| formula | symmetry | system | method | result | observed |
|---|---|---|---|---|---|
| calcium zirconate (CaZrO3) | P3m1 | -1% (0001) biaxial strain | LDA | lattice parameter a 3.490 Å; cell length c 5.662 Å; density ρ 4.984 g/cm3; mean NN distance 2.120 Å; d_min(O–first shell) 1.990 Å; longest O–X distance (X = first-shell neighbor) 2.587 Å | unstrained CaZrO3 (perovskite type, Pnma): density = 4.621 g/cm³ (X-ray cell volume) |
| CuH3K | I4/mcm | under uniaxial strain of -2.4% in the [110] direction | PBEsol | lattice parameter a 5.654 Å; cell length c 6.960 Å; density ρ 3.158 g/cm3; d_min(K–first shell) 2.658 Å; longest K–X distance (X = first-shell neighbor) 2.827 Å; average transverse strain 1.167 % | - |
| ordered Sn0.0625Si0.4375Ge0.5 | Pm | +2% (100) biaxial strain | PBEsol | lattice parameter a 6.797 Å; b lattice parameter 4.047 Å; cell length c 13.41 Å; density ρ 4.108 g/cm3; mean NN distance 2.423 Å; d_min(Si–first shell) 2.368 Å | - |
| Ge3NdV | P6_3/mmc | - | PBE | lattice parameter a 6.270 Å; cell length c 5.623 Å | a = 6.215, c = 5.64 Å (polycrystal, powder X-ray diffraction) |
| Ag2Cu2Al | R3m | - | PBEsol | lattice parameter a 2.785 Å; cell length c 32.05 Å; density ρ 8.555 g/cm3; mean NN distance 2.595 Å; d_min(Al–first shell) 2.538 Å; longest Al–X distance (X = first-shell neighbor) 2.785 Å | - |
| Mn3Sn | P6_3/mmc | +0.8% (0001) biaxial strain | PBEsol | lattice parameter a 5.408 Å; cell length c 4.230 Å; density ρ 8.788 g/cm3; mean NN distance 2.504 Å; d_min(Sn–first shell) 2.709 Å; longest Sn–X distance (X = first-shell neighbor) 2.723 Å | - |
| Bi2CoHf6 | P-62m | - | PBE | lattice parameter a 7.864 Å; cell length c 3.630 Å; density ρ 13.22 g/cm3; mean NN distance 2.839 Å; d_min(Hf–first shell) 2.589 Å; longest Hf–X distance (X = first-shell neighbor) 3.630 Å | a = 7.778, c = 3.626 Å (polycrystal, powder XRD) |
| laitakarite (Bi4Se3) | R-3m | - | rev-vdW-DF2 | lattice parameter a 4.302 Å; cell length c 40.19 Å; density ρ 8.296 g/cm3; mean NN distance 2.978 Å | a = 4.27, c = 39.9 Å (single crystal) |
| N2NbZr | P4/mmm | +2.4% (001) biaxial strain | PBE | lattice parameter a 3.264 Å; cell length c 4.459 Å; density ρ 7.417 g/cm3; mean NN distance 2.230 Å; d_min(N–first shell) 2.230 Å; longest N–X distance (X = first-shell neighbor) 2.308 Å | - |
| Ge4Ni2PdPt | Pm | - | r2SCAN | lattice parameter a 5.540 Å; b lattice parameter 3.562 Å; cell length c 6.039 Å; density ρ 9.884 g/cm3; mean NN distance 2.419 Å; β (conventional cell) 90.06 ° | - |
| ordered Cd0.5Zn0.5S | P3m1 | at 6 GPa | PBEsol | lattice parameter a 3.825 Å; cell length c 6.415 Å; density ρ 4.941 g/cm3; mean NN distance 2.318 Å; average nearest-neighbor distance at the 4-coordinate S site 2.368 Å | - |
| Al2NP | R3m | under uniaxial strain of +2% in the [1-100] direction | PBEsol | lattice parameter a 3.492 Å; cell length c 17.38 Å; density ρ 2.722 g/cm3; mean NN distance 2.027 Å; d_min(N–first shell) 1.900 Å; longest N–X distance (X = first-shell neighbor) 2.094 Å | - |